First-principles data

We ran the Hubbard-I limit (on PBEsol, with multiplets scaled to measurement) on tetragonal Mn₂Ce₃N₆ (No. 139) and found that its f ion's valence in the Hubbard-I limit is 3 and its energy to bring an electron from the filled bands into the f shell, in the Hubbard-I limit is 5.5 eV.
When rocksalt EuTe is calculated with the Hubbard-I limit (on PBEsol, with multiplets scaled to measurement), the f ion's valence in the Hubbard-I limit is 2.